Calculated properties

crystal	symmetry	system	experiment	functional	result
C2Y3	R-3m	spin-orbit: if heavy	-	phonons alone in r2SCAN, at 300 K	phonon-limited resistivity at 300 K 30.78 μΩ cm; mean free path of electrons at 300 K in r2SCAN, with any correction for spin-orbit coupling 14.3 nm
CTi2Tl MAX phase	-	spin-orbit: if heavy	-	the Boltzmann equation for a metal (on r2SCAN's electron-phonon coupling, with PBEsol's spin-orbit correction)	phonon-limited resistivity at 300 K 13.53 μΩ cm; phonon-limited resistivity at 300 K along the best direction in r2SCAN, with any correction for spin-orbit coupling 9.80 μΩ cm; ratio of the highest to the lowest resistivity by direction in r2SCAN, with any correction for spin-orbit coupling 5.77; mean free path of electrons at 300 K in r2SCAN, with any correction for spin-orbit coupling 16.7 nm; Drude lifetime of the electrons at 300 K in r2SCAN, with any correction for spin-orbit coupling 30.2 fs; resistivity at 300 K of a square wire 8 nm wide in r2SCAN, with any correction for spin-orbit coupling 21.3 μΩ cm
Co9Fe	P4/m	-	Co9Fe (Fm-3m): resistivity = 19 μΩ cm (film, 20 Å thick)	phonons alone in PBEsol, with the spins held in order, at 300 K	phonon-limited resistivity at 300 K 2.48 μΩ cm; phonon-limited mean free path of electrons at 300 K 61.0 nm
S4Y3	I4/mmm	spin-orbit: if heavy	-	phonons alone in r2SCAN, at 300 K	phonon-limited resistivity at 300 K 29.16 μΩ cm; mean free path of electrons at 300 K in r2SCAN, with any correction for spin-orbit coupling 9.3 nm
GdMnNi4	F-43m	-	-	phonons alone in PBEsol, with the spins held in order, at 300 K	phonon-limited resistivity at 300 K 25.26 μΩ cm; phonon-limited mean free path of electrons at 300 K 11.3 nm
ZrTaB4	P6/mmm	spin-orbit: if heavy	-	the Boltzmann equation for a metal (on r2SCAN's electron-phonon coupling, with PBEsol's spin-orbit correction)	phonon-limited resistivity at 300 K 6.59 μΩ cm; phonon-limited resistivity at 300 K along the best direction in r2SCAN, with any correction for spin-orbit coupling 6.18 μΩ cm; ratio of the highest to the lowest resistivity by direction in r2SCAN, with any correction for spin-orbit coupling 1.23; mean free path of electrons at 300 K in r2SCAN, with any correction for spin-orbit coupling 14.5 nm; Drude lifetime of the electrons at 300 K in r2SCAN, with any correction for spin-orbit coupling 13.9 fs; resistivity at 300 K of a square wire 8 nm wide in r2SCAN, with any correction for spin-orbit coupling 16.3 μΩ cm
CaCu2Ga	P6_3/mmc	spin-orbit: if heavy	-	phonons alone in r2SCAN, at 300 K	phonon-limited resistivity at 300 K 9.06 μΩ cm; mean free path of electrons at 300 K in r2SCAN, with any correction for spin-orbit coupling 12.4 nm
TiWSi4	F222	spin-orbit: if heavy	-	the Boltzmann equation for a metal (on r2SCAN's electron-phonon coupling, with PBEsol's spin-orbit correction)	phonon-limited resistivity at 300 K 26.83 μΩ cm; phonon-limited resistivity at 300 K along the best direction in r2SCAN, with any correction for spin-orbit coupling 22.91 μΩ cm; ratio of the highest to the lowest resistivity by direction in r2SCAN, with any correction for spin-orbit coupling 1.38; mean free path of electrons at 300 K in r2SCAN, with any correction for spin-orbit coupling 9.9 nm; Drude lifetime of the electrons at 300 K in r2SCAN, with any correction for spin-orbit coupling 16.8 fs; resistivity at 300 K of a square wire 8 nm wide in r2SCAN, with any correction for spin-orbit coupling 41.7 μΩ cm
BeSiZr	P6_3/mmc	spin-orbit: if heavy	-	phonons alone in r2SCAN, at 300 K	phonon-limited resistivity at 300 K 14.67 μΩ cm; mean free path of electrons at 300 K in r2SCAN, with any correction for spin-orbit coupling 30.8 nm
C4Cr5N	Amm2	spin-orbit: if heavy	-	phonons alone in r2SCAN, at 300 K	phonon-limited resistivity at 300 K 8.69 μΩ cm; mean free path of electrons at 300 K in r2SCAN, with any correction for spin-orbit coupling 24.1 nm
Ir2Si	Fm-3m	spin-orbit: if heavy	-	the Boltzmann equation for a metal (on r2SCAN's electron-phonon coupling, with PBEsol's spin-orbit correction)	phonon-limited resistivity at 300 K 9.06 μΩ cm; phonon-limited resistivity at 300 K along the best direction in r2SCAN, with any correction for spin-orbit coupling 9.06 μΩ cm; ratio of the highest to the lowest resistivity by direction in r2SCAN, with any correction for spin-orbit coupling 1.00; mean free path of electrons at 300 K in r2SCAN, with any correction for spin-orbit coupling 6.6 nm; Drude lifetime of the electrons at 300 K in r2SCAN, with any correction for spin-orbit coupling 7.9 fs; resistivity at 300 K of a square wire 8 nm wide in r2SCAN, with any correction for spin-orbit coupling 15.2 μΩ cm
CoNi4	I4/m	-	-	phonons alone in PBEsol, with the spins held in order, at 300 K	phonon-limited resistivity at 300 K 1.91 μΩ cm; phonon-limited mean free path of electrons at 300 K 73.5 nm
B4CoMg	Cmmm	spin-orbit: if heavy	-	phonons alone in r2SCAN, at 300 K	phonon-limited resistivity at 300 K 20.90 μΩ cm; mean free path of electrons at 300 K in r2SCAN, with any correction for spin-orbit coupling 18.6 nm
AlB6Sc2	P6/mmm	spin-orbit: if heavy	-	phonons alone in r2SCAN, at 300 K	phonon-limited resistivity at 300 K 14.11 μΩ cm; mean free path of electrons at 300 K in r2SCAN, with any correction for spin-orbit coupling 12.0 nm
B6Ta2Zr	P6/mmm	spin-orbit: if heavy	-	the Boltzmann equation for a metal (on r2SCAN's electron-phonon coupling, with PBEsol's spin-orbit correction)	phonon-limited resistivity at 300 K 8.82 μΩ cm; phonon-limited resistivity at 300 K along the best direction in r2SCAN, with any correction for spin-orbit coupling 7.84 μΩ cm; ratio of the highest to the lowest resistivity by direction in r2SCAN, with any correction for spin-orbit coupling 1.50; mean free path of electrons at 300 K in r2SCAN, with any correction for spin-orbit coupling 11.6 nm; Drude lifetime of the electrons at 300 K in r2SCAN, with any correction for spin-orbit coupling 11.6 fs; resistivity at 300 K of a square wire 8 nm wide in r2SCAN, with any correction for spin-orbit coupling 17.4 μΩ cm
CoNi2Be3	P-3m1	spin-orbit: if heavy	-	phonons alone in r2SCAN, at 300 K	phonon-limited resistivity at 300 K 4.46 μΩ cm; mean free path of electrons at 300 K in r2SCAN, with any correction for spin-orbit coupling 34.8 nm
Co3B	Cmcm	-	Co3B (Pnma): resistivity = 28 μΩ cm (298 K)	phonons alone in PBEsol, with the spins held in order, at 300 K	phonon-limited resistivity at 300 K 12.48 μΩ cm; phonon-limited mean free path of electrons at 300 K 11.1 nm
MgCu2-type Al2Gd	-	-	-	phonons alone in PBEsol, with the spins held in order, at 300 K	phonon-limited resistivity at 300 K 23.00 μΩ cm; phonon-limited mean free path of electrons at 300 K 10.6 nm
FeNi4	I4/m	-	FeNi4 (fcc solid solution, Fm-3m): resistivity = 14.5 μΩ cm (295 K)	phonons alone in PBEsol, with the spins held in order, at 300 K	phonon-limited resistivity at 300 K 2.26 μΩ cm; phonon-limited mean free path of electrons at 300 K 67.1 nm
D03 Fe3Ni	-	-	-	phonons alone in PBEsol, with the spins held in order, at 300 K	phonon-limited resistivity at 300 K 4.03 μΩ cm; phonon-limited mean free path of electrons at 300 K 39.1 nm
Cu2GaZn2	P-3m1	spin-orbit: if heavy	-	phonons alone in r2SCAN, at 300 K	phonon-limited resistivity at 300 K 6.44 μΩ cm; mean free path of electrons at 300 K in r2SCAN, with any correction for spin-orbit coupling 17.5 nm
Ni4PSi3	Pm	spin-orbit: if heavy	-	phonons alone in r2SCAN, at 300 K	phonon-limited resistivity at 300 K 17.11 μΩ cm; mean free path of electrons at 300 K in r2SCAN, with any correction for spin-orbit coupling 8.0 nm
beta-brass (CuZn)	-	spin-orbit: if heavy	resistivity = 5 μΩ cm	phonons alone in r2SCAN, at 300 K	phonon-limited resistivity at 300 K 3.93 μΩ cm; mean free path of electrons at 300 K in r2SCAN, with any correction for spin-orbit coupling 18.7 nm
BiLu3Sb2	P-3m1	spin-orbit: if heavy	-	the Boltzmann equation for a metal (on r2SCAN's electron-phonon coupling, with PBEsol's spin-orbit correction)	phonon-limited resistivity at 300 K 27.93 μΩ cm; phonon-limited resistivity at 300 K along the best direction in r2SCAN, with any correction for spin-orbit coupling 27.62 μΩ cm; ratio of the highest to the lowest resistivity by direction in r2SCAN, with any correction for spin-orbit coupling 1.03; mean free path of electrons at 300 K in r2SCAN, with any correction for spin-orbit coupling 23.4 nm; Drude lifetime of the electrons at 300 K in r2SCAN, with any correction for spin-orbit coupling 33.8 fs; resistivity at 300 K of a square wire 8 nm wide in r2SCAN, with any correction for spin-orbit coupling 108.9 μΩ cm
CrB-type BV	Cmcm	spin-orbit: if heavy	resistivity = 35 μΩ cm (approximate)	phonons alone in r2SCAN, at 300 K	phonon-limited resistivity at 300 K 10.06 μΩ cm; mean free path of electrons at 300 K in r2SCAN, with any correction for spin-orbit coupling 14.6 nm
Y5SeS4	I4/m	spin-orbit: if heavy	-	phonons alone in r2SCAN, at 300 K	phonon-limited resistivity at 300 K 34.83 μΩ cm; mean free path of electrons at 300 K in r2SCAN, with any correction for spin-orbit coupling 3.7 nm
MgHf3B8	P6/mmm	spin-orbit: if heavy	-	the Boltzmann equation for a metal (on r2SCAN's electron-phonon coupling, with PBEsol's spin-orbit correction)	phonon-limited resistivity at 300 K 7.60 μΩ cm; phonon-limited resistivity at 300 K along the best direction in r2SCAN, with any correction for spin-orbit coupling 7.57 μΩ cm; ratio of the highest to the lowest resistivity by direction in r2SCAN, with any correction for spin-orbit coupling 1.01; mean free path of electrons at 300 K in r2SCAN, with any correction for spin-orbit coupling 36.2 nm; Drude lifetime of the electrons at 300 K in r2SCAN, with any correction for spin-orbit coupling 40.0 fs; resistivity at 300 K of a square wire 8 nm wide in r2SCAN, with any correction for spin-orbit coupling 32.8 μΩ cm
Cu2LiO3	Pmmn	spin-orbit: if heavy	-	phonons alone in r2SCAN, at 300 K	phonon-limited resistivity at 300 K 16.60 μΩ cm; mean free path of electrons at 300 K in r2SCAN, with any correction for spin-orbit coupling 8.8 nm
C5Ti4Zr	R-3m	spin-orbit: if heavy	-	phonons alone in r2SCAN, at 300 K	phonon-limited resistivity at 300 K 14.46 μΩ cm; mean free path of electrons at 300 K in r2SCAN, with any correction for spin-orbit coupling 19.7 nm
C4ScZr3	Pm-3m	spin-orbit: if heavy	-	phonons alone in r2SCAN, at 300 K	phonon-limited resistivity at 300 K 8.52 μΩ cm; mean free path of electrons at 300 K in r2SCAN, with any correction for spin-orbit coupling 16.9 nm
MnPd8	I4/mmm	-	-	phonons alone in PBEsol, with the spins held in order, at 300 K	phonon-limited resistivity at 300 K 9.02 μΩ cm; phonon-limited mean free path of electrons at 300 K 12.6 nm
C2CrMo	P-6m2	spin-orbit: if heavy	-	phonons alone in r2SCAN, at 300 K	phonon-limited resistivity at 300 K 11.15 μΩ cm; mean free path of electrons at 300 K in r2SCAN, with any correction for spin-orbit coupling 15.5 nm